Calculated properties

At the r²SCAN level, V3CrIr4 [Cmmm] shows a mean atoms-in-molecules (AIM) charge on V of 1.25 e, a mean atoms-in-molecules (AIM) charge on Cr of 0.83 e and a mean atoms-in-molecules (AIM) charge on Ir of -1.14 e.

At the r²SCAN level, hexagonal La3NiGa3Ge2 [P-62m] shows a dip position in the reflection spectrum of 520 nm and a R at the reflectance dip of 50 %.

According to r2SCAN+U, Ca3ZnCoO6 [C2/c] has a principal component of the electric field gradient at the zinc site of -4.81 ×10²¹ V/m², an EFG asymmetry parameter η at the Zn site of 0.19, an absolute value of eQV_zz/h at the zinc nucleus of 14.2 MHz, a Zn NQR frequency ν_NQR (highest line) of 4.23 MHz, a principal component of the electric field gradient at the cobalt site of -14.5 ×10²¹ V/m² and an EFG asymmetry parameter η at the Co site of 0.56.

According to r2SCAN+rVV10, cubic Cs4CaSn3Cl12 [Im-3m] has a VB1–VB2 splitting of 1.64 eV.

At the r²SCAN level, monoclinic Sr8In2Ga [C2/m] shows an absolute value of eQV_zz/h at the gallium nucleus of 11.5 MHz and a Ga NQR frequency ν_NQR (highest line) of 5.77 MHz.

At the r2SCAN+U shifted to the HSE06 gap level, Er5Mo2O12 [C2] shows a long-wavelength index of refraction of 2.22, a high-frequency relative permittivity of 4.92, a real refractive index (589 nm) of 2.59, a long-wavelength Δn of 0.237, a birefringence at 589 nm of 1.019 and an optical absorption edge at 1 μm⁻¹ (direct transitions only) of 1.71 eV.

At the r²SCAN level, BaPtIn [P213] shows an unscreened Drude plasma energy of 3.03 eV, a first (lowest) plasmon energy of 9.41 eV, a solar absorptance α_s (opaque) of 52 %, a T_vis of a 10 nm film of 33 % and an average interband ε₂ between 800 and 2500 nm of 18.

According to r²SCAN, rhombohedral BaCa2Zn2Sn2 [R-3m] has an interband imaginary permittivity ε″ at 3 eV of 17 and an interband imaginary permittivity ε″ at 5 eV of 4.5.

According to r²SCAN, tetragonal Nb5W2 [I4/mmm] has a theoretical energy gap of 0.00 eV.

At the r2SCAN+rVV10 level, monoclinic C8H12Br2Se [C2/c] shows an elastic stiffness C11 of 26.1 GPa, an elastic stiffness C12 of 10.4 GPa, an elastic stiffness C13 of 8.2 GPa, an elastic stiffness C22 of 24.0 GPa, an elastic stiffness C23 of 7.9 GPa and an elastic stiffness C33 of 17.1 GPa.

At the r²SCAN level, hexagonal BaAlSn [P63/mmc] shows a number of electrons in occupied 5p states per Sn atom of 3.4 and a barycentre of the filled part of the Sn 5p band referenced to the Fermi energy of -2.46 eV.

According to r²SCAN, ZrTi2Fe9 [R-3m] has an average volume of zirconium atoms by Bader partitioning of 14.2 Å^3, an average volume of titanium atoms by Bader partitioning of 11.1 Å^3 and an average volume of iron atoms by Bader partitioning of 13.9 Å^3.

According to r²SCAN, orthorhombic Nb14WFe [Cmmm] has a N_4d(E_F) of Nb in states/(eV·Nb atom) of 0.99, a N_5d(E_F) of W in states/(eV·W atom) of 0.62 and a N_3d(E_F) of Fe in states/(eV·Fe atom) of 1.04.

At the r2SCAN+rVV10 level, trigonal CsRbNaBi [P-3m1] shows an effective hole mass parallel to the ab plane of 2.3 m₀ and a m_h* along c of 2.6 m₀.

According to r²SCAN, the 193Ir Mössbauer spectrum of Rh4IrPt3 [C2/m] has an Ir Mössbauer isomer shift with respect to iridium metal of 0.25 mm/s.

According to r²SCAN, tetragonal LaCr4N4 [I4/m] has an elastic stiffness C11 of 380 GPa, an elastic stiffness C12 of 68.8 GPa, an elastic stiffness C13 of 100 GPa, an elastic stiffness C33 of 350 GPa, an elastic stiffness C44 of 128 GPa and an elastic stiffness C66 of 115 GPa.

According to r²SCAN, orthorhombic NH4CsF2 [Pnma] has a number of electrons in occupied 2p states per F atom of 5.8 and an occupied F 2p band center relative to the valence band maximum of -0.45 eV.

At the r2SCAN+rVV10 level, tetragonal K2CaMgSb2 [P-4m2] shows an average volume of potassium atoms by Bader partitioning of 25.4 Å^3, an average volume of calcium atoms by Bader partitioning of 15.4 Å^3, an average volume of magnesium atoms by Bader partitioning of 9.4 Å^3 and an average volume of antimony atoms by Bader partitioning of 66.1 Å^3.

At the r²SCAN level, orthorhombic Ru5Ir3 [Cmmm] shows a Drude plasma energy ħΩ_p of 9.19 eV, a Fermi velocity v_F (rms) of 7.07 ×10⁵ m/s, a ρλ of 4.44 ×10⁻¹⁶ Ω m², a minimum plasma frequency of 9.04 eV, an ω_p,max of 9.27 eV and a ρ_0λ along the best axis of 4.38 ×10⁻¹⁶ Ω m².

Measurements on MoO3 (Pnma) find a volume of 12.68 Å³/atom (diffraction). At the r²SCAN level, MoO3 [Cmcm] shows a volume of 14.3 Å³ per atom.

At the r2SCAN+rVV10 level, orthorhombic Rb2CuCl3 [Pnma] shows an electron density-of-states effective mass of 0.43 m₀, a conduction band effective density of states N_c at room temperature of 7.1e+18 cm⁻³, a gap to the next-higher conduction band of 0.66 eV, a hole effective mass of 7.4 m₀, an effective hole mass for density of states calculations of 13 m₀ and an effective DOS N_v (T = 300 K) of 1.2e+21 cm⁻³.

At the r²SCAN level, KCd2Zn2As2P [R-3m] shows a principal component of the electric field gradient at the potassium site of -1.62 ×10²¹ V/m², an EFG asymmetry parameter η at the K site of 0.00, an absolute value of eQV_zz/h at the potassium nucleus of 2.35 MHz, a K NQR frequency ν_NQR (highest line) of 1.18 MHz, a principal component of the electric field gradient at the cadmium site of -4.98 ×10²¹ V/m² and an EFG asymmetry parameter η at the Cd site of 0.00.

At the r2SCAN+rVV10 level, La2SnTe [C2/c] shows a DOS(E_F) of 0.17 per eV per atom.

At the r²SCAN level, hexagonal CaZn2 [P6/mmm] shows an absolute value of eQV_zz/h at the zinc nucleus of 22.5 MHz and a Zn NQR frequency ν_NQR (highest line) of 6.74 MHz.